{"formula": "Y₂AgAuO₄", "sg": "P6̄m2", "xc": "HSE06", "theoretical minimum direct band gap [eV]": 3.68, "theoretical band gap including spin-orbit coupling [eV]": 3.25}
{"formula": "BaSiO3", "sg": "R-3m", "xc": "HSE06", "theoretical minimum direct band gap [eV]": 5.59}
{"formula": "TaO2", "sg": "I41/a", "measured": "TaO2 (P42/mnm): band gap 0.3 eV (film, spectroscopic ellipsometry)", "xc": "HSE06", "theoretical minimum direct band gap [eV]": 1.58, "theoretical band gap including spin-orbit coupling [eV]": 1.31}
{"formula": "Lu₂(CN₂)₃ (lutetium carbodiimide)", "sg": "P6/mmm", "xc": "r²SCAN", "theoretical minimum direct band gap [eV]": 3.34}
{"formula": "KYZn4P4", "sg": "P-3m1", "xc": "HSE06", "theoretical minimum direct band gap [eV]": 1.84}
{"formula": "InAlP2", "sg": "P-4m2", "measured": "Al0.5In0.5P (alloy, F-43m): smallest direct gap 2.69 eV (film, 5 K)", "xc": "HSE06", "theoretical minimum direct band gap [eV]": 2.47}
{"formula": "monoclinic HfO2", "sg": "P21/c", "measured": "smallest direct gap 5.61 eV (monoclinic, powder, 300 K, diffuse reflectance)", "xc": "HSE06", "theoretical minimum direct band gap [eV]": 5.77}
{"formula": "Ga2TiO5", "sg": "Cmcm", "xc": "r2SCANh", "theoretical minimum direct band gap [eV]": 4.44, "density ρ [g cm⁻³]": 5.05, "energy above the lowest-energy combination of other phases [meV per atom]": 43}
{"formula": "BeZrN₂", "sg": "P3m1", "xc": "HSE06", "theoretical minimum direct band gap [eV]": 3.61, "theoretical band gap including spin-orbit coupling [eV]": 2.94}
{"formula": "KLaTiO4", "sg": "P4/nmm", "measured": "band gap 4.09 eV (powder)", "xc": "HSE06", "theoretical minimum direct band gap [eV]": 4.25, "theoretical band gap including spin-orbit coupling [eV]": 4.12, "density ρ [g cm⁻³]": 4.86, "energy above the lowest-energy combination of other phases [meV per atom]": -10}
{"formula": "Cd₂BeTe₂I₂", "sg": "C2", "xc": "HSE06", "theoretical minimum direct band gap [eV]": 2.54}
{"formula": "cubic diamond (carbon)", "measured": "smallest direct gap 7.0 eV (diamond, approximate, optical spectrum threshold)", "xc": "HSE06", "theoretical minimum direct band gap [eV]": 6.99}
{"formula": "SrAgAsO₄", "sg": "Cmcm", "xc": "HSE06", "theoretical minimum direct band gap [eV]": 4.13, "density ρ [g cm⁻³]": 5.17, "energy above the lowest-energy combination of other phases [meV per atom]": 11}
{"formula": "Li₃AlSb₂", "sg": "Cmce", "xc": "HSE06", "theoretical minimum direct band gap [eV]": 1.36, "theoretical band gap including spin-orbit coupling [eV]": 1.16}
{"formula": "Li₂Ba₃(O₂)₄", "sg": "C2/c", "xc": "HSE06", "theoretical minimum direct band gap [eV]": 4.08, "density ρ [g cm⁻³]": 4.92}
{"formula": "Na3Al2H9", "sg": "P63/m", "xc": "HSE06", "theoretical minimum direct band gap [eV]": 4.01}